DFT results

YAlO₃ (Imma)
functional: LDA
mean atomic volume: 9.7 A^3/atom
measured: YAlO3 (P63/mmc): volume = 12.34 Å³/atom (diffraction)

InGa₂AlO₆ (Cm), -3% uniaxial strain parallel to [100]
functional: PBE
mean atomic volume: 11.3 A^3/atom

TiO₂-II (Pbcn), -0.5% uniaxial strain parallel to [001]
functional: GFN1-xTB (tight binding)
mean atomic volume: 9.2 A^3/atom
measured: unstrained TiO2 (P42/mnm): volume = 10.38 Å³/atom (diffraction)

Sn₂HgN₂ (P4mm)
functional: PBE
mean atomic volume: 21.1 A^3/atom

ordered Ga₀.₅Al₀.₅P (Cm)
functional: PBEsol
mean atomic volume: 20.4 A^3/atom

VSnPtSe6 (P3m1), +0.5% uniaxial strain along [11-20]
functional: rev-vdW-DF2
mean atomic volume: 22.6 A^3/atom

orthorhombic BaI2 (Pnma), +0.75% uniaxial strain along [100]
functional: PBE
mean atomic volume: 44.1 A^3/atom
measured: unstrained BaI2 (Pnma): volume = 42.18 Å³/atom (diffraction)

hexagonal-diamond Ge (P63/mmc), +1.2% biaxial strain in the (10-10) plane
functional: PBEsol
mean atomic volume: 23.3 A^3/atom
measured: unstrained Ge (Fd-3m): volume = 22.64 Å³/atom (298 K, diffraction)

Si (C2/m), biaxially strained by +1.6% in the (001) plane
functional: PET-OMat-S (machine-learned potential)
mean atomic volume: 21.7 A^3/atom
measured: unstrained Si (Fd-3m): volume = 20.02 Å³/atom (300 K, diffraction)

Co₃Ag₂Cu (P3m1)
functional: PBE
mean atomic volume: 13.5 A^3/atom

FeCo4 (C2/m)
functional: PET-OMat-S (machine-learned potential)
mean atomic volume: 11.0 A^3/atom

Li₃SrGaTe₄ (P4̄3m)
functional: PET-OMAD-S (machine-learned potential)
mean atomic volume: 30.8 A^3/atom

hcp Au
functional: BLYP
mean atomic volume: 19.6 A^3/atom
measured: volume = 17.77 Å³/atom (diffraction)

MgInAlO₄ (R3m)
functional: PBE
mean atomic volume: 11.7 A^3/atom

Pd₂ZnBi (Fm3̄m)
functional: PET-OMAD-S (machine-learned potential)
mean atomic volume: 17.2 A^3/atom

ZrTiSe4 (P-4m2)
functional: SevenNet-l3i5 (machine-learned potential)
mean atomic volume: 23.3 A^3/atom
measured: ZrTiSe4 (P2/m): volume = 23.13 Å³/atom (diffraction)